{"formula": "palladium tetrafluoride (PdF4)", "sg": "Fdd2, #43", "case": "+0.8% equibiaxial strain in (001)", "xc": "GGA-PBEsol", "V/N [Å³ per atom]": 13, "measured": "unstrained PdF4 (Fdd2): volume 12.57 Å³/atom (diffraction)"}
{"formula": "ZnHg3S4", "sg": "R3m, #160", "xc": "BEEF-vdW", "ΔEf [eV per atom]": -0.2}
{"formula": "LaAlSeS", "sg": "Pm", "case": "+0.8% biaxial strain in the (001) plane", "xc": "HSE06", "a [Å]": 4.265, "b lattice parameter [Å]": 4.132, "unit-cell edge length c [Å]": 5.744, "crystal density [g/cm3]": 4.816, "mean nearest-neighbour (NN) spacing [Å]": 2.591, "minimum first-shell distance around La [Å]": 3.057}
{"formula": "SrMgZnGa2", "sg": "I-4m2, #119", "case": "under 3 GPa pressure", "xc": "HISS", "V/N [Å³ per atom]": 21}
{"formula": "CaAl2C2", "sg": "P-3m1, #164", "xc": "rSCAN", "harmonic mean of the directional hole effective masses [m_0]": 0.466}
{"formula": "TiPtSi", "sg": "F-43m, #216", "case": "under 3 GPa pressure", "xc": "HSE06", "computed smallest direct gap [eV]": 2.665}
{"formula": "KZnAs", "sg": "P63/mmc", "xc": "vdW-DF-cx", "ΔEf [eV per atom]": -0.5}
{"formula": "In2VAsO8", "sg": "Amm2, #38", "xc": "GGA-PBEsol", "V/N [Å³ per atom]": 13}
{"formula": "lithium peroxide (LiO)", "sg": "P-6m2, #187", "xc": "HSE06+BSE", "binding energy of the lowest Q = 0 exciton [eV]": 2.582}
{"formula": "Nb4InSiC2", "sg": "P-6m2", "xc": "GGA-PBEsol", "electron-phonon resistivity at 300 K [μΩ·cm]": 25}
{"formula": "ZrPtIn", "sg": "P-62m, #189", "xc": "SOGGA", "C33 [GPa]": 187.6, "C44 [GPa]": 88.74, "Voigt-Reuss-Hill Poisson ratio ν_VRH": 0.312, "polycrystalline longitudinal sound velocity [km s⁻¹]": 4.651, "vt (polycrystal) [km s⁻¹]": 2.433, "Debye temperature from elastic wave velocities [K]": 303.8}
{"formula": "LiYSSe", "sg": "R3m, #160", "xc": "GGA-PBEsol", "remark": "without LO-TO splitting", "highest-frequency Γ mode without LO–TO splitting [1/cm]": 293}
{"formula": "silicon phosphide (SiP)", "sg": "R3m, #160", "case": "under uniaxial strain of +2% in the [1-100] direction", "xc": "SevenNet-l3i5+D3(BJ) (machine-learned potential)", "V/N [Å³ per atom]": 20, "measured": "unstrained SiP (Cmc21): volume 20.64 Å³/atom (293 K, diffraction)"}
{"formula": "LiIrO2", "sg": "R-3m, #166", "xc": "MACE-MPA-0 (machine-learned potential)", "frequency of the lowest Γ-point optical mode (negative values denote imaginary frequencies) [1/cm]": 144.0}
{"formula": "Sb2S2Te", "sg": "R-3m", "xc": "optB86b-vdW", "frequency of the lowest Γ-point optical mode (negative values denote imaginary frequencies) [1/cm]": 52.25}
{"formula": "In2AlGaP3As", "sg": "Cm", "case": "-0.5% biaxial strain in the (010) plane", "xc": "r²SCAN", "E_strained − E_unstrained [meV atom⁻¹]": 0.567, "direction-averaged in-plane stress σip (positive for tension) [GPa]": -0.775}
{"formula": "Cs4Cd2SnSi", "sg": "Amm2", "xc": "HSE06", "computed smallest direct gap [eV]": 0.622}
{"formula": "Ba2SrTl3S3Cl3", "sg": "Cm, #8", "xc": "sX-LDA", "computed band gap Eg [eV]": 2.9}
{"formula": "MnGaP2O8", "sg": "C2, #5", "xc": "r²SCAN", "remark": "doubtful", "harmonic mean of the directional hole effective masses [m_0]": 3.576}
{"formula": "L12-ordered CoPt3", "xc": "vdW-DF", "remark": "without LO-TO splitting", "highest-frequency Γ mode without LO–TO splitting [1/cm]": 172}
{"formula": "magnesite (magnesium carbonate)", "sg": "R-3c, #167", "case": "+0.75% equibiaxial strain in (0001)", "xc": "HSE06@PBE", "computed smallest direct gap [eV]": 7.662}
{"formula": "ScAsO3", "sg": "R3m, #160", "xc": "r²SCAN", "V/N [Å³ per atom]": 15}
{"formula": "RbNaCd2P2", "sg": "P4mm, #99", "xc": "GGA-PBEsol", "V/N [Å³ per atom]": 25}
{"formula": "B8 aluminum phosphide", "case": "under 2 GPa pressure", "xc": "r²SCAN", "remark": "without LO-TO splitting", "highest-frequency Γ mode without LO–TO splitting [1/cm]": 467}
{"formula": "Ca2ZnCd3Ga2Al2", "sg": "C2, #5", "xc": "r2SCAN+D4", "computed band gap Eg [eV]": 0.0}
{"formula": "Sc8CuRuRh2", "sg": "I4/mmm, #139", "xc": "r2SCAN+SOC", "ΔEf [eV per atom]": -0.5}
{"formula": "Cs2Au2HfSe3S", "sg": "P1, #1", "case": "lattice parameters set to Cs2Ag2HfSe3S values", "xc": "ωB97X", "computed smallest direct gap [eV]": 6.634}
{"formula": "Ca3SiO", "sg": "Imma", "case": "+2% biaxial strain in the (001) plane", "xc": "HSE06", "a [Å]": 6.778, "b lattice parameter [Å]": 9.588, "unit-cell edge length c [Å]": 6.611, "crystal density [g/cm3]": 2.540, "mean nearest-neighbour (NN) spacing [Å]": 2.526, "minimum first-shell distance around Ca [Å]": 2.374, "measured": "Ca3SiO (Imma): a = 6.67, b = 9.43, c = 6.67 Å (powder X-ray diffraction, on the paper's own axes)"}
{"formula": "Mg2Co3Ga", "sg": "R-3m", "case": "+2% biaxial strain in the (0001) plane", "xc": "GGA-PBEsol", "N(E) within ~0.2 eV of EF [states/eV per atom]": 0.969, "spin polarisation of the electronic states near the Fermi level [%]": -58.72, "maximum local spin moment [μ_B]": 1.247, "E_strained − E_unstrained [meV atom⁻¹]": 8.541, "direction-averaged in-plane stress σip (positive for tension) [GPa]": 4.747}
{"formula": "sodium nitrate (NaNO3)", "sg": "R-3c, #167", "case": "lattice parameters set to AgNO3 values", "xc": "HSE06", "computed band gap Eg [eV]": 5.2}
{"formula": "B2AsSb", "sg": "P-4m2, #115", "case": "+4.5% [100]/[001] shear strain", "xc": "GW (G0W0@HSE06)", "computed band gap Eg [eV]": 1.3}
{"formula": "K4SeTe", "sg": "P4/mmm, #123", "xc": "r²SCAN", "average electron effective mass [m_0]": 0.33}